{"compound": "Sc3GaSe3S3", "space_group": "R3", "method": "r2SCAN", "electron effective mass [mₑ]": 0.98}
{"compound": "CeAgCd2", "space_group": "Pm-3m", "method": "r2SCAN", "remark": "doubtful: it includes the strain energy of another functional's geometry", "energy difference ΔE with respect to the Fm-3m ordered configuration [meV/atom]": 90.35}
{"compound": "MnZnGa4O8", "space_group": "F-43m", "system": "biaxially strained by -1% in the (111) plane", "method": "HSE06", "theoretical energy gap [eV]": 2.84}
{"compound": "Sr2ZrTiO6", "space_group": "P4/mmm", "method": "revTPSS", "mean atomic volume [Å3/atom]": 13.3}
{"compound": "lithium niobite (LiNbO2)", "lab value": "a = 2.906, c = 10.447 Å (hexagonal, X-ray powder diffraction)", "method": "HSE06", "unit-cell edge length a [angstrom]": 2.889, "lattice constant c [angstrom]": 10.41, "density ρ [g/cc]": 5.817, "mean nearest-neighbour distance [angstrom]": 2.113, "shortest O–neighbor distance in the first coordination shell [angstrom]": 2.110, "d_max from O to its first coordination shell [angstrom]": 2.121}
{"compound": "SnClI", "space_group": "Pnma", "system": "+1% uniaxial strain along [010]", "method": "HSE06@PBE", "theoretical energy gap [eV]": 3.08}
{"compound": "Fe5Co4Si3", "space_group": "Imm2", "method": "LDA", "remark": "doubtful: it includes the strain energy of another functional's geometry", "E_form [eV atom⁻¹]": -0.41}
{"compound": "CdPb2SnS4", "space_group": "C2/m", "system": "on the lattice of MgPb2SnS4", "method": "r2SCAN", "elastic-constant Debye temperature T_D [K]": 236.0}
{"compound": "Zr3Fe2Cu", "space_group": "Cmmm", "system": "+1% biaxial strain in the (001) plane", "method": "AM05", "theoretical energy gap [eV]": 0.00}
{"compound": "PdPtBi2O8", "space_group": "P2/m", "system": "biaxially strained by +1% in the (100) plane", "method": "PBEsol", "d_max from O to its first coordination shell [angstrom]": 2.380, "strain component in the direction normal to (100) [%]": -1.429}
{"compound": "MgPd6Ga", "space_group": "P4/mmm", "method": "r2SCAN", "D(E) averaged from about 0.2 eV below to about 0.2 eV above E_F [states/eV per atom]": 0.934}
{"compound": "TaNbAs2", "space_group": "Cm", "method": "r2SCAN", "mean atomic volume [Å3/atom]": 17.7}
{"compound": "Pu2C3-type Y2C3", "system": "at a pressure of 16 GPa", "lab value": "Y2C3 (Pu2C3 type, I-43d): density = 5.09 g/cm³ (X-ray density; prepared at 70 kbar, 1300 C, X-ray diffraction); Y2C3 (body-centred cubic, I-43d) at ambient pressure: a = 8.227 Å", "method": "r2SCAN", "unit-cell edge length a [angstrom]": 7.966, "density ρ [g/cc]": 5.620, "mean nearest-neighbour distance [angstrom]": 1.767, "shortest Y–neighbor distance in the first coordination shell [angstrom]": 2.427, "d_max from Y to its first coordination shell [angstrom]": 2.733, "relative change in volume ΔV/V_0 [%]": -9.752}
{"compound": "B2 ScAg", "space_group": "Pm-3m", "lab value": "volume = 19.86 Å³/atom (diffraction)", "method": "SCAN", "mean atomic volume [Å3/atom]": 19.6}
{"compound": "Cr2N", "space_group": "P42/mnm", "method": "WC", "remark": "doubtful: it includes the strain energy of another functional's geometry", "energy difference ΔE with respect to the P-31m phase [meV/atom]": 74.03}
{"compound": "RuAg3Co2", "space_group": "P3m1", "system": "on the lattice of RuNi3Co2", "method": "PBEsol", "D(E) averaged from about 0.2 eV below to about 0.2 eV above E_F [states/eV per atom]": 0.767, "spin polarization P close to the Fermi level [%]": -12.76, "maximum local spin moment [Bohr magnetons]": 1.309}
{"compound": "Au3InBi", "space_group": "P3m1", "system": "biaxially strained by +2% in the (0001) plane", "method": "PBEsol", "D(E) averaged from about 0.2 eV below to about 0.2 eV above E_F [states/eV per atom]": 0.350, "direction-averaged in-plane stress σ_ip (positive for tension) [GPa]": 2.391}
{"compound": "C26H12S8", "space_group": "P-1", "system": "at a pressure of 1 GPa", "method": "LDA", "remark": "doubtful", "electron effective mass [mₑ]": 2.14}
{"compound": "Y5TiZn6", "space_group": "Immm", "method": "r²SCAN+D3(BJ)", "remark": "doubtful: it includes the strain energy of another functional's geometry", "E_form [eV atom⁻¹]": -0.32}
{"compound": "MgNa2SnS4", "space_group": "P-42m", "system": "on the lattice of MgAg2SnS4", "method": "PBEsol", "theoretical energy gap [eV]": 1.83}
{"compound": "Al3Ga3Sb4As2", "space_group": "P3m1", "method": "r²SCAN+rVV10", "remark": "doubtful: it includes the strain energy of another functional's geometry", "E_form [eV atom⁻¹]": -0.28}
{"compound": "TiMnPt2", "space_group": "P4/mmm", "method": "LDA (VWN)", "total magnetic moment per atom [Bohr magnetons per atom]": 0.64}
{"compound": "Rb3TeO3F3", "space_group": "R3", "system": "lattice fixed to that of Cs3TeO3F3", "method": "LDA", "theoretical direct band gap [eV]": 2.138}
{"compound": "Zr2Au2C", "space_group": "R-3m", "system": "lattice fixed to that of Ti2Au2C", "method": "PBEsol", "elastic stiffness coefficient c33 [GPa]": 519.1, "elastic stiffness coefficient c44 [GPa]": 130.4, "Poisson's ratio ν_H in the Hill approximation": 0.352, "polycrystalline longitudinal sound velocity [km s⁻¹]": 5.504, "transverse wave speed c_T in a polycrystalline solid [km s⁻¹]": 2.632, "elastic-constant Debye temperature T_D [K]": 363.2}
{"compound": "RhCu3Ag2", "space_group": "Amm2", "method": "r2SCAN", "E_form [eV atom⁻¹]": 0.14}
{"compound": "Ge2SnSiO8", "space_group": "Pmmm", "system": "+2% uniaxial strain along [001]", "method": "r2SCAN", "electron effective mass [mₑ]": 0.27}
{"compound": "Sc2FeAl4Sn2", "space_group": "I4/mmm", "method": "HSEsol", "incompressibility [GPa]": 96}
{"compound": "Sn2Pb2GeSTe4", "space_group": "Imm2", "system": "biaxially strained by -1% in the (001) plane", "method": "SevenNet-l3i5 (machine-learned potential)", "mean atomic volume [Å3/atom]": 31.5}
{"compound": "FePt2Ga", "space_group": "I4/mmm", "method": "OFR2", "D(E) averaged from about 0.2 eV below to about 0.2 eV above E_F [states/eV per atom]": 0.417, "average Fermi velocity [10⁵ m/s]": 5.222, "spin polarization P close to the Fermi level [%]": -43.09, "maximum local spin moment [Bohr magnetons]": 2.981}
{"compound": "RbMg4Sb3", "space_group": "P4/mmm", "method": "PBEsol", "remark": "doubtful", "mean clamped-ion dielectric constant": 9.208, "directionally averaged long-wavelength refractive index": 3.034}
{"compound": "Sr2NiF6", "space_group": "P-3m1", "method": "MN15", "total magnetic moment per atom [Bohr magnetons per atom]": 0.22}
{"compound": "FeTi2Ga2", "space_group": "P4/mbm", "system": "biaxially strained by -1.5% in the (001) plane", "method": "PBEsol", "D(E) averaged from about 0.2 eV below to about 0.2 eV above E_F [states/eV per atom]": 0.606, "spin polarization P close to the Fermi level [%]": -1.33, "maximum local spin moment [Bohr magnetons]": 1.509, "direction-averaged in-plane stress σ_ip (positive for tension) [GPa]": -3.873}